Compound	Symmetry	System	Functional	Result	experimental value
monoclinic Al₂Ag₂SSe₃	C2	uniaxially strained by +3.6% along [100]	r²SCAN	a 12.67 angstrom; lattice parameter b 5.873 angstrom; unit cell dimension c 5.842 angstrom; mass density 4.681 g/cm3; ⟨d_NN⟩ 2.393 angstrom; d_min(S–first shell) 2.285 angstrom	-
CsMg4PAs2	P4/mmm	at 4.5 GPa	r²SCAN	a 4.314 angstrom; unit cell dimension c 10.09 angstrom; mass density 3.634 g/cm3; ⟨d_NN⟩ 2.710 angstrom; d_min(Cs–first shell) 3.703 angstrom; longest Cs–neighbour distance in the first coordination sphere 4.314 angstrom	-
monoclinic Sn₂TeSe₄S₂	C2	-	r2SCAN+rVV10	a 6.590 angstrom; lattice parameter b 11.45 angstrom; unit cell dimension c 6.198 angstrom; mass density 5.292 g/cm3; ⟨d_NN⟩ 2.650 angstrom; conventional unit cell angle β 90.87 °	-
cubic Sc₄PSe₃	Pm3̄m	-	r²SCAN	a 5.418 angstrom; mass density 4.673 g/cm3; ⟨d_NN⟩ 2.709 angstrom; d_min(Se–first shell) 2.709 angstrom; longest Se–neighbour distance in the first coordination sphere 2.709 angstrom	-
Al2Se5	I4/m	+0.5% biaxial strain in the (001) plane	r²SCAN	a 7.466 angstrom; unit cell dimension c 6.393 angstrom; mass density 4.183 g/cm3; ⟨d_NN⟩ 2.453 angstrom; d_min(Al–first shell) 2.416 angstrom; longest Al–neighbour distance in the first coordination sphere 2.416 angstrom	-
tetragonal AlGa₂In₂As₅	I4̄m2	-	r²SCAN	a 4.127 angstrom; unit cell dimension c 29.30 angstrom; mass density 5.130 g/cm3; ⟨d_NN⟩ 2.502 angstrom	-
BiInO3	Pna21	+1.2% biaxial strain in the (001) plane	r²SCAN	a 6.036 angstrom; lattice parameter b 5.692 angstrom; unit cell dimension c 8.304 angstrom; mass density 8.656 g/cm3; ⟨d_NN⟩ 2.164 angstrom; d_min(In–first shell) 2.135 angstrom	BiInO3 (Pna21): a = 5.955, b = 5.602, c = 8.386 Å (diffraction, on the paper's own axes)
monoclinic Hg₄SSe₃	Cm	-	r²SCAN	a 16.01 angstrom; lattice parameter b 4.328 angstrom; unit cell dimension c 7.489 angstrom; mass density 7.756 g/cm3; ⟨d_NN⟩ 2.625 angstrom; conventional unit cell angle β 117.9 °	-
tetragonal Al₂CS	P4̄m2	-	r²SCAN	a 3.441 angstrom; unit cell dimension c 5.124 angstrom; mass density 2.684 g/cm3; ⟨d_NN⟩ 2.066 angstrom	-